| Formula | Symmetry | System | Method | Remark | Result | observed |
|---|---|---|---|---|---|---|
| YAgSnTe3 | P21/m, #11 | (100) slab, 8.5 Å thick film | PBEsol | - | CBM depth below vacuum 3.83 eV | - |
| Co2Ni2GeSi3 | Fmm2, #42 | - | r2SCAN | - | N(E) within ~0.2 eV of EF 0.251 states/eV per atom; spin polarisation near the Fermi level -31.61 %; highest spin moment of any atom 0.564 μB | - |
| ScRhPtSn | I-4m2, #119 | - | HSE06 | - | N(E) within ~0.4 eV of EF 0.237 states/eV per atom | - |
| AlGa | R-3m, #166 | V_Al^{0} center, -1.5% equibiaxial strain in (0001) ∥ cubic {111}, supercell size: 32 atoms, μ at the Al-rich limit | r2SCAN | - | E_f -0.30 eV | - |
| SrCoO6At | P312, #149 | - | PET-MAD-S 1.6 (machine-learned potential) | - | isotropic shear modulus μ (Hill approximation) 41.90 GPa; VRH-averaged elastic modulus E 110.2 GPa; elastic stiffness c11 202.4 GPa; elastic stiffness c12 112.2 GPa; elastic stiffness c13 58.39 GPa; elastic stiffness c33 105.7 GPa | - |
| Mg3S2Te | Cm, #8 | - | vdW-DF3-opt2 | doubtful: it includes the strain energy of another functional's geometry | heat of formation -1.30 eV per atom | - |
| Hf3SSe2Te3 | R3 | sheet, 2 layers | HSE06+D3(BJ) | - | calculated minimum direct energy gap 1.281 eV | - |
| PtZnIn | - | (110) surface slab, ~11 Å thick, outermost In replaced by Sn | MS0 | - | E_vac − EF 4.47 eV | - |
| SrAsH | P21/m | (110) surface, 12.6 Å film | HSE06 | - | ionization energy 4.00 eV | - |
| ZrSe2 | P63mc | sheet, 2 layers | r²SCAN+rVV10 | doubtful | CBM depth below vacuum 5.23 eV | ZrSe2 (P-3m1): electron affinity 5.02 eV ((001) face, photoemission threshold minus known band gap) |
| Y2Pd12BiSb | I4/mmm, #139 | - | r2SCAN | - | heat of formation -0.58 eV per atom | - |
| anatase TiO2 | - | Ru_Ti center, substitution level 1/10 | HSE06 | - | calculated HOMO-LUMO gap 2.139 eV; total magnetization of the cell 2 μB; highest spin moment of any atom 1.166 μB | - |